DFT results

Calculations on rock-salt HfN (Fm-3m) with DFT (PBE) (remark: doubtful: it includes the strain energy of another functional's geometry) yield a formation energy from the elements of -1.82 eV per atom. In experiments on it, the formation enthalpy is -369.4 kJ/mol (NaCl type). With HSE06@PBE, we obtain for a neutral F vacancy in matlockite (PbFCl) (P4/nmm) (24-atom cell) a calculated maximum gap around the Fermi energy of 3.106 eV, a calculated gap between the highest occupied and lowest unoccupied levels of 0.683 eV, a cell spin magnetic moment of 1 μ_B and a highest spin moment of any atom of 0.070 μ_B. As measured, undoped PbFCl (P4/nmm) has a band gap of 5.2 eV (single crystal, reflection spectroscopy). With PET-MAD-S 1.6 (machine-learned potential), we obtain for the (11-20) surface of GaSe (P63/mmc) (7.7 Å film) a surface energy σ of -0.06 J/m2. With DFT (PBEsol), we obtain for HfNbVTiO8 (Pmmm) a magnetic moment per atom of 0.14 μ_B/atom. Calculations on a substitutional phosphorus atom in a sheet of C (1/32 substitution) with HSE06 hybrid DFT yield an electron affinity (EA) of 3.99 eV. Calculations on NbTaY<sub>2</sub>O<sub>8</sub> (P2) with MACE-MPA-0 (machine-learned potential) yield an isotropic aggregate V<sub>S</sub> of 3.123 km s⁻¹ and a Debye temperature from elastic wave velocities of 445.3 K. With DFT (PBEsol), we obtain for a 2D slab of TiZrTe<sub>4</sub> a density of electronic states g(E) within roughly 0.4 eV on either side of the Fermi level of 0.426 states/eV per atom. With DFT (PBE), we obtain for neutral antisite aluminum on the iron sublattice in AlFe<sub>2</sub>B<sub>2</sub> MAB phase (25-site supercell, all Δμ = 0 relative to the elemental phases) a formation energy E<sub>f</sub> of 2.13 eV.